Calculated properties

| Crystal | Space group | System | Theory | Result | measured |
|---|---|---|---|---|---|
| NdAgSeTe | R-3m, #166 | - | r2SCAN0 | largest spin moment on one atom 2.743 μB | - |
| Sc3Rh4CoC2 | P4/mbm, #127 | - | DFT-PBE | largest spin moment on one atom 0.000 μB | - |
| VPtS4 | Cm, #8 | magnetic moments in a 120° spiral | rev-vdW-DF2 | largest spin moment on one atom 0.626 μB; energy relative to the parallel start 31.19 meV per V atom | - |
| SrMnBi2 | I-4m2, #119 | under 1.5 GPa | DFT-PBEsol | largest spin moment on one atom 3.688 μB | SrMnBi2 (I4/mmm) at ambient pressure: ordered moment = 3.75 μB (single crystal, for Mn, 10 K, single-crystal neutron diffraction) |